According to OFR2, Fe3CoSi4 [R3] (+2.4% biaxial strain in the (0001) plane) has a mean density of states in a window of roughly ±0.2 eV centred on EF of 0.569 states/eV per atom, a spin polarisation near the Fermi level of -51.93 % and a largest on-site spin moment of 0.995 μB.
At the WC level, Cr₃Sn [Pm-3n, No. 223] shows a mean density of states in a window of roughly ±0.2 eV centred on EF of 0.937 states/eV per atom.
According to r²SCAN, Hf₃Sn [Pm-3m, No. 221] has a mean density of states in a window of roughly ±0.2 eV centred on EF of 0.826 states/eV per atom, a mean Fermi speed of 3.449 10⁵ m/s, a G_Hill of 57.12 GPa, an E_Hill of 147.6 GPa, a C11 of 156.5 GPa and a C12 of 99.20 GPa.
According to rVV10, Pb₂NbTaO₆ [P4/mmm, No. 123] has a mean density of states in a window of roughly ±0.2 eV centred on EF of 0.435 states/eV per atom.
According to OFR2, HfPd₇ [Fm-3m, No. 225] (at 6 GPa) has a mean density of states in a window of roughly ±0.2 eV centred on EF of 0.865 states/eV per atom.
According to LDA+SOC, CoSn [Pm-3m, No. 221] (in the CoAl lattice) has a mean density of states in a window of roughly ±0.2 eV centred on EF of 0.729 states/eV per atom and a mean Fermi speed of 4.043 10⁵ m/s.
At the PBEsol level, LaYSbAs [R3m, No. 160] shows a mean density of states in a window of roughly ±0.2 eV centred on EF of 0.159 states/eV per atom, a mean Fermi speed of 5.762 10⁵ m/s, a G_Hill of 38.52 GPa, an E_Hill of 97.25 GPa, a C11 of 114.7 GPa and a C12 of 35.95 GPa.
According to PBEsol, PbSe [Amm2, No. 38] (in the PbS lattice) has a mean density of states in a window of roughly ±0.2 eV centred on EF of 0.056 states/eV per atom.
At the HSE12s level, KHg₄Bi₃ [P4/mmm, No. 123] shows a mean density of states in a window of roughly ±0.2 eV centred on EF of 0.309 states/eV per atom.
According to SCAN+rVV10, 1T-HfTe₂ [P-3m1, No. 164] has a mean density of states in a window of roughly ±0.2 eV centred on EF of 0.201 states/eV per atom and a mean Fermi speed of 3.903 10⁵ m/s.
According to PBEsol, CrHf2NbN4 [C2/m] (on the lattice of CrTi2NbN4) has a mean density of states in a window of roughly ±0.2 eV centred on EF of 0.355 states/eV per atom, a spin polarisation near the Fermi level of -1.57 % and a largest on-site spin moment of 0.846 μB.
According to OFR2, ScHfN [P-6m2, No. 187] (at 5 GPa) has a mean density of states in a window of roughly ±0.2 eV centred on EF of 0.356 states/eV per atom.
According to PBEsol, MgSnZnSe3 [P3m1] has a mean density of states in a window of roughly ±0.2 eV centred on EF of 0.063 states/eV per atom.
When unstrained Co2B (I4/mcm) is measured, the ordered moment is 0.81 μB (single crystal, for Co, magnetometry). At the HSE12s level, Co₂B [I4/mcm, No. 140] (under uniaxial strain of -1% in the [110] direction) (remark: doubtful: the cell isn't fully relaxed) shows a mean density of states in a window of roughly ±0.2 eV centred on EF of 0.315 states/eV per atom, a spin polarisation near the Fermi level of -58.94 %, a largest on-site spin moment of 2.326 μB, an elastic strain energy of 74.92 meV per atom and a uniaxial stress (+ tensile, − compressive) of -2.050 GPa.
According to LDA, Ta₃Ru [P4/mmm, No. 123] has a mean density of states in a window of roughly ±0.2 eV centred on EF of 0.470 states/eV per atom and a mean Fermi speed of 5.305 10⁵ m/s.
According to optB88-vdW, MoZrCN [P4mm] has a mean density of states in a window of roughly ±0.2 eV centred on EF of 0.601 states/eV per atom.